Computed values

vdW-DF-cx gives rock-salt LiCl (space group Fm-3m) an isotropic shear modulus of 24.3 GPa, an isotropic Young's modulus of 59.1 GPa, an isotropic Poisson's ratio of 0.215, an elastic constant C11 of 64.7 GPa, an elastic constant C12 of 19.4 GPa and an elastic constant C13 of 19.4 GPa. Measurements on LiCl (Fm-3m) find a shear modulus of 19.3 GPa, a Young's modulus of 47.97 GPa (NaCl structure, polycrystal, 298 K, Voigt-Reuss-Hill average of single-crystal constants, from single-crystal elastic constants), a Poisson's ratio of 0.248 (rock salt, 295 K, Hill average of measured single-crystal constants, ultrasonic pulse), a C11 of 49.4 GPa (rock-salt, single crystal, 298 K) and a C12 of 22.8 GPa (rock-salt, single crystal, 298 K).
BEEF-vdW predicts that Y-124 (Y-124) has an isotropic shear modulus of 35.0 GPa, an isotropic Young's modulus of 93.4 GPa, an isotropic Poisson's ratio of 0.335, an elastic constant C11 of 221 GPa, an elastic constant C12 of 65.3 GPa and an elastic constant C13 of 94.6 GPa.
HSEsol predicts that hexagonal BaTiSi₃O₉ (space group P-6c2) has an isotropic shear modulus of 63.8 GPa, an isotropic Young's modulus of 164 GPa, an isotropic Poisson's ratio of 0.283, an elastic constant C11 of 202 GPa, an elastic constant C12 of 71.6 GPa and an elastic constant C13 of 88.0 GPa.
vdW-DF-cx gives calcite-type manganese(II) carbonate an isotropic shear modulus of 45.0 GPa, an isotropic Young's modulus of 118 GPa, an isotropic Poisson's ratio of 0.313, an elastic constant C11 of 207 GPa, an elastic constant C12 of 88.6 GPa and an elastic constant C13 of 70.0 GPa. In experiments on it, the C11 is 224 GPa (Brillouin scattering), the C12 is 93 GPa (Brillouin scattering) and the C13 is 76 GPa (Brillouin scattering).
PBE predicts that hcp Hf (space group P63/mmc) has an isotropic shear modulus of 55.9 GPa, an isotropic Young's modulus of 143 GPa, an isotropic Poisson's ratio of 0.278, an elastic constant C11 of 181 GPa, an elastic constant C12 of 69.4 GPa and an elastic constant C13 of 67.6 GPa. In the lab, it shows a shear modulus of 56 GPa (hcp), a Young's modulus of 141 GPa (293 K), a Poisson's ratio of 0.29 (298 K), a C11 of 189.1 GPa (hcp, single crystal, 73 K, contains 4.1 mass% Zr), a C12 of 77.2 GPa (α, hcp, single crystal, 298 K, adiabatic) and a C13 of 66 GPa.
PBE+D3 gives Ti2GeC MAX phase (space group P63/mmc) an isotropic shear modulus of 118 GPa, an isotropic Young's modulus of 288 GPa, an isotropic Poisson's ratio of 0.217, an elastic constant C11 of 310 GPa, an elastic constant C12 of 82.2 GPa and an elastic constant C13 of 107 GPa.
vdW-DF3-opt2 predicts that CaIrO3 (space group Cmcm) has an isotropic shear modulus of 76.2 GPa, an isotropic Young's modulus of 199 GPa, an isotropic Poisson's ratio of 0.307, an elastic constant C11 of 383 GPa, an elastic constant C12 of 105 GPa and an elastic constant C13 of 81.3 GPa.
AM05 predicts that Ta (space group Im-3m) has an isotropic shear modulus of 68.4 GPa, an isotropic Young's modulus of 185 GPa, an isotropic Poisson's ratio of 0.353, an elastic constant C11 of 283 GPa, an elastic constant C12 of 172 GPa and an elastic constant C13 of 172 GPa. When Ta (Im-3m) is measured, the shear modulus is 69 GPa (bcc (A2)), the Young's modulus is 186 GPa (wire), the Poisson's ratio is 0.35 (bcc, soft annealed), the C11 is 267 GPa (bcc) and the C12 is 161 GPa (bcc, single crystal, 298 K).
r2SCAN0 predicts that monoclinic boron carbide (space group Cm) has an isotropic shear modulus of 223 GPa, an isotropic Young's modulus of 518 GPa and an isotropic Poisson's ratio of 0.163. In the lab, B4C (R-3m) shows a shear modulus of 200 GPa (ceramic, average over several tests, plate impact tests). In the lab, B4C (phase not stated) shows a Poisson's ratio of 0.17 (ceramic, hot pressed, minor secondary phases, dynamic). In the lab, B4C (rhombohedral, R-3m) shows a Young's modulus of 450 GPa (293 K).
r2SCAN0 predicts that rock-salt strontium telluride (space group Fm-3m) has an isotropic shear modulus of 23.1 GPa, an isotropic Young's modulus of 57.0 GPa, an isotropic Poisson's ratio of 0.234, an elastic constant C11 of 84.3 GPa, an elastic constant C12 of 11.5 GPa and an elastic constant C13 of 11.5 GPa.
optB86b-vdW gives half-Heusler ZrNiSn (space group F-43m) an isotropic shear modulus of 75.8 GPa, an isotropic Young's modulus of 190 GPa, an isotropic Poisson's ratio of 0.255, an elastic constant C11 of 246 GPa, an elastic constant C12 of 70.8 GPa and an elastic constant C13 of 70.8 GPa. Experiment gives it a shear modulus of 75.1 GPa (half-Heusler, isotropic polycrystal, printed as c44, RUS), a Young's modulus of 187.7 GPa (half-Heusler, polycrystal, hot-pressed, RUS) and a Poisson's ratio of 0.262 (half-Heusler, polycrystal, PECS sintered).
revTPSS predicts that rock-salt SrO (space group Fm-3m) has an isotropic shear modulus of 57.2 GPa, an isotropic Young's modulus of 141 GPa, an isotropic Poisson's ratio of 0.236, an elastic constant C11 of 175 GPa, an elastic constant C12 of 45.9 GPa and an elastic constant C13 of 45.9 GPa. Experimentally, it has a shear modulus of 58.7 GPa, a Young's modulus of 143 GPa (cubic, polycrystal, 293 K, isotropic average from single-crystal data), a Poisson's ratio of 0.212 (300 K, Hill average of single-crystal elastic constants), a C11 of 160.1 GPa (cubic, single crystal, 300 K) and a C12 of 43.5 GPa (cubic, single crystal, 300 K).
PBE+D3 predicts that NaAl11O17 (space group P63/mmc) has an isotropic shear modulus of 68.4 GPa, an isotropic Young's modulus of 179 GPa, an isotropic Poisson's ratio of 0.307, an elastic constant C11 of 322 GPa, an elastic constant C12 of 126 GPa and an elastic constant C13 of 65.5 GPa. Measurements on it find a Young's modulus of 210 GPa (beta alumina, ceramic, nominal composition), a Poisson's ratio of 0.25 (β-Al2O3), a C11 of 351 GPa (beta alumina, single crystal, optical interferometry) and a C12 of 143 GPa (beta alumina, single crystal, inelastic neutron scattering).
rev-vdW-DF2 predicts that hexagonal titanium silicocarbide (space group P6₃/mmc) has an isotropic shear modulus of 143 GPa, an isotropic Young's modulus of 343 GPa, an isotropic Poisson's ratio of 0.198, an elastic constant C11 of 372 GPa, an elastic constant C12 of 90.9 GPa and an elastic constant C13 of 106 GPa. In experiments on it, the shear modulus is 144 GPa (polycrystal, 298 K, resonant ultrasound spectroscopy), the Young's modulus is 320 GPa and the Poisson's ratio is 0.192.
revTPSS predicts that rhombohedral Bi2Te3 (space group R-3m) has an isotropic shear modulus of 16.3 GPa, an isotropic Young's modulus of 39.9 GPa, an isotropic Poisson's ratio of 0.225, an elastic constant C11 of 60.9 GPa, an elastic constant C12 of 15.8 GPa and an elastic constant C13 of 14.7 GPa. Experimentally, it has a shear modulus of 18 GPa (polycrystal, 300 K, resonant ultrasound), a Young's modulus of 32 GPa, a C11 of 68.5 GPa (280 K, ultrasound), a C12 of 21.8 GPa (280 K, ultrasound) and a C13 of 27.04 GPa (single crystal, 300 K).
RPBE predicts that α-titanium has an isotropic shear modulus of 48.0 GPa, an isotropic Young's modulus of 125 GPa, an isotropic Poisson's ratio of 0.302, an elastic constant C11 of 170 GPa, an elastic constant C12 of 75.6 GPa and an elastic constant C13 of 69.3 GPa. Experimentally, it has a shear modulus of 44 GPa (hexagonal), a Young's modulus of 116 GPa (ultrasonic pulse-echo), a Poisson's ratio of 0.321 (hcp), a C11 of 162.4 GPa (single crystal), a C12 of 92 GPa (α, hexagonal close-packed, single crystal, 298 K, adiabatic) and a C13 of 69 GPa (hcp alpha, single crystal, ultrasonic).
r2SCAN predicts that Nb (space group Im-3m) has an isotropic shear modulus of 22.6 GPa, an isotropic Young's modulus of 65.0 GPa, an isotropic Poisson's ratio of 0.438, an elastic constant C11 of 251 GPa, an elastic constant C12 of 139 GPa and an elastic constant C13 of 139 GPa. Experiment gives it a shear modulus of 37 GPa, a Young's modulus of 100 GPa (bcc, 293 K), a Poisson's ratio of 0.397 (bcc), a C11 of 246 GPa (bcc) and a C12 of 134.7 GPa (bcc, single crystal).
PBEsol gives tetragonal calcium tungsten oxide an isotropic shear modulus of 32.3 GPa, an isotropic Young's modulus of 85.6 GPa, an isotropic Poisson's ratio of 0.325, an elastic constant C11 of 144 GPa, an elastic constant C12 of 67.4 GPa and an elastic constant C13 of 46.5 GPa. In experiments on it, the shear modulus is 37.18 GPa (tetragonal, 295 K, Hill average of single-crystal elastic constants), the Young's modulus is 96 GPa, the Poisson's ratio is 0.29, the C11 is 143.9 GPa (300 K, ultrasound velocities), the C12 is 55.4 GPa (single crystal, 293 K) and the C13 is 56.2 GPa (at 300 K).
vdW-DF2 predicts that ReO3-type scandium trifluoride has an isotropic shear modulus of 40.5 GPa, an isotropic Young's modulus of 105 GPa, an isotropic Poisson's ratio of 0.301, an elastic constant C11 of 230 GPa, an elastic constant C12 of 17.4 GPa and an elastic constant C13 of 17.4 GPa.
PBE+D3 gives B20 iron monosilicide an isotropic shear modulus of 157 GPa, an isotropic Young's modulus of 386 GPa, an isotropic Poisson's ratio of 0.230, an elastic constant C11 of 427 GPa, an elastic constant C12 of 144 GPa and an elastic constant C13 of 144 GPa. When it is measured, the shear modulus is 116.5 GPa (ultrasonic interferometry with synchrotron X-rays), the Young's modulus is 310 GPa, the C11 is 316.7 GPa (single crystal, 300 K) and the C12 is 112.9 GPa (single crystal, 292.8 K, ultrasonic pulse-echo).
HSEsol gives tetragonal lead bromofluoride (space group P4/nmm) an isotropic shear modulus of 19.6 GPa, an isotropic Young's modulus of 51.4 GPa, an isotropic Poisson's ratio of 0.312, an elastic constant C11 of 83.2 GPa, an elastic constant C12 of 43.5 GPa and an elastic constant C13 of 37.1 GPa.
HSE06 gives α-strontium orthophosphate an isotropic shear modulus of 42.6 GPa, an isotropic Young's modulus of 110 GPa, an isotropic Poisson's ratio of 0.294, an elastic constant C11 of 146 GPa, an elastic constant C12 of 64.6 GPa and an elastic constant C13 of 49.8 GPa.
revPBE+D3 gives aragonite-type strontium carbonate an isotropic shear modulus of 29.8 GPa, an isotropic Young's modulus of 76.4 GPa, an isotropic Poisson's ratio of 0.279, an elastic constant C11 of 69.4 GPa, an elastic constant C12 of 28.4 GPa and an elastic constant C13 of 38.7 GPa. As measured, SrCO3 (Pnma) has a shear modulus of 32 GPa (strontianite (aragonite type), single crystal, 298 K, from single-crystal stiffnesses, Brillouin spectroscopy).
r2SCAN+D4 predicts that diamond (carbon) has an isotropic shear modulus of 553 GPa, an isotropic Young's modulus of 1181 GPa, an isotropic Poisson's ratio of 0.0675, an elastic constant C11 of 1120 GPa, an elastic constant C12 of 123 GPa and an elastic constant C13 of 123 GPa. As measured, it has a shear modulus of 532.23 GPa (cubic, 298 K, quasi-isotropic), a Young's modulus of 1100 GPa (diamond), a Poisson's ratio of 0.07 (diamond, CVD), a C11 of 1079 GPa (diamond, single crystal, 298 K) and a C12 of 125 GPa (diamond, 300 K).